formula; symmetry; case; method; remark; result; experiment
Y₂N; P-3m1, no. 164; -; r2SCAN+rVV10; -; "density of states within about 0.2 eV of the Fermi energy 1.040 states/eV per atom; average vF 2.532 10⁵ m/s"; -
HfSn₂; I4/mmm, no. 139; constrained to the NbSn₂ lattice; DFT-r2SCAN; -; "density of states within about 0.2 eV of the Fermi energy 0.751 states/eV per atom; average vF 5.704 10⁵ m/s; direction-averaged Drude plasma frequency 6.354 eV; in-plane Drude plasma frequency 6.432 eV; c-axis Drude plasma frequency 6.194 eV; ρ0λ averaged over transport directions 8.930 10⁻¹⁶ Ω m²"; -
FeCo₄Pd; P2/m, no. 10; -; optB88-vdW; -; "density of states within about 0.2 eV of the Fermi energy 0.984 states/eV per atom; spin polarisation of the electronic states near the Fermi level -71.12 %; max. atomic spin moment ms 2.698 μB"; -
ordered Cs₀.₅Li₀.₅I; P4/nmm, no. 129; uniaxial strain ε = -1.5% along [001]; mBJ; -; calculated lowest direct band-gap energy E_dir 5.181 eV; -
Pb₄HgS₂Se₃; R3m, no. 160; -; vdW-DF2; -; ΔHf -0.4 eV atom⁻¹; -
Al5N3O3; Pmm2; -; DFT (LDA); -; average volume per atom 11 Å^3/atom; -
thallium tantalum selenide (Tl₃TaSe₄); I-43m, no. 217; -; DFT-HSE06; -; calculated lowest direct band-gap energy E_dir 3.005 eV; -
SrRhNi; Imma, no. 74; -; SevenNet-0 (machine-learned potential); without LO-TO splitting; highest-frequency Γ mode without LO–TO splitting 222 1/cm; -
WRe2S5Te; Cm; -; SCAN+rVV10; -; density of states within about 0.2 eV of the Fermi energy 0.185 states/eV per atom; -
In5Ga2N5As2; R3m; at 3 GPa; DFT-r2SCAN; -; density of states within about 0.4 eV of the Fermi energy 0.095 states/eV per atom; -
RbScO₂; P6₃/mmc, no. 194; uniaxial strain ε = -2% along [1-100]; CAM-B3LYP; -; minimum optical phonon frequency ω_min at the Γ point (imaginary modes negative) 68.27 1/cm; -
LiCuSc₂Se₄; I-42m, no. 121; -; DFT-PBEsol; without LO-TO splitting; highest-frequency Γ mode without LO–TO splitting 324 1/cm; -
PbCd5S6; R3; -; SevenNet-0 (machine-learned potential); -; "GH 12.10 GPa; Hill-averaged Young's modulus 33.44 GPa; elastic modulus C11 64.76 GPa; elastic modulus C12 40.50 GPa; elastic modulus C13 37.85 GPa; elastic modulus C33 63.79 GPa"; -
H₈PNF₂; F-43m, no. 216; -; DFT-PBEsol; doubtful: two programs disagree under PBEsol; static k value 46; -
germanium monoselenide (GeSe); P2₁/m, no. 11; constrained to the SnSe lattice; rVV10; -; highest zone-center phonon frequency of the computed cell 183.8 1/cm; -
cubic trisodium antimonide; -; under biaxial strain of +2.25% in the (001) plane; PET-MAD-S 1.6 (machine-learned potential); -; average volume per atom 26 Å^3/atom; unstrained Na3Sb (P63/mmc): volume = 29.48 Å³/atom (diffraction)
RbKNaBi; F-43m, no. 216; -; DFT-r2SCAN; -; directionally averaged hole effective mass (harmonic mean) 0.233 m0; -
triclinic CaGe₂O₅; -; -; rigid-ion Morse (force field); doubtful; minimum optical phonon frequency ω_min at the Γ point (imaginary modes negative) 80.51 1/cm; -
CuAlSTe; I2₁2₁2₁, no. 24; -; DFT (LDA); -; average volume per atom 22 Å^3/atom; -
beryllium telluride (BeTe); P4₂/mnm, no. 136; -; PET-OMAD-S (machine-learned potential); -; "GH 24.46 GPa; Hill-averaged Young's modulus 63.63 GPa; ΔE relative to the ZB phase 64.91 meV per atom; Poisson's ratio (Hill) 0.301; vL (polycrystal) 4.194 km s⁻¹; transverse acoustic velocity vT in polycrystalline form 2.238 km s⁻¹"; -
ordered Zn₀.₂₅Cd₀.₇₅Te₀.₇₅Se₀.₂₅; R3m, no. 160; -; AM05; -; calculated lowest direct band-gap energy E_dir 0.584 eV; -
Sn3STe2; Cm; -; WC; -; average volume per atom 28 Å^3/atom; -
ordered CdSe₀.₆Te₀.₄; Immm, no. 71; -; r2SCAN+rVV10; -; density of states within about 0.2 eV of the Fermi energy 0.177 states/eV per atom; -
lead diselenide (PbSe₂); I4/mcm, no. 140; uniaxial strain ε = -0.75% along [100]; DFT-PBEsol; -; average volume per atom 26 Å^3/atom; -
D022 NbAl3; I4/mmm; -1.5% uniaxial strain along [100]; DFT-HSE06; -; "density of states within about 0.2 eV of the Fermi energy 0.111 states/eV per atom; strain energy Es 2.539 meV per atom; axial stress under uniaxial loading (tensile positive) -3.485 GPa"; -
YRuSi; P4/nmm, no. 129; -; vdW-DF-cx; -; density of states within about 0.2 eV of the Fermi energy 0.672 states/eV per atom; -
ordered Pt₃Te₁.₅Se₀.₅; R3, no. 146; -; DFT-r2SCAN; -; ΔHf -0.2 eV atom⁻¹; -
ordered Ga₀.₅Al₀.₅N; R-3m, no. 166; 3 GPa; DFT-HSE06; -; calculated electronic band gap 3.9 eV; -
Ba₂CdH₆; Fm-3m, no. 225; -; PET-OMAD-S+D3(BJ) (machine-learned potential); without LO-TO splitting; highest-frequency Γ mode without LO–TO splitting 1244 1/cm; -
Mg2RuIn2Ga; C2/m; -; DFT-r2SCAN; -; average volume per atom 19 Å^3/atom; -
Hf₃SnSe₈; P-3m1, no. 164; -; r2SCAN+rVV10; -; density of states within about 0.4 eV of the Fermi energy 0.163 states/eV per atom; -
ordered Ga₀.₂₅Al₀.₇₅Sb₀.₂₅As₀.₇₅; R3m, no. 160; uniaxial strain ε = -3.6% along [1-100]; GFN1-xTB (tight binding); without LO-TO splitting; highest-frequency Γ mode without LO–TO splitting 360 1/cm; -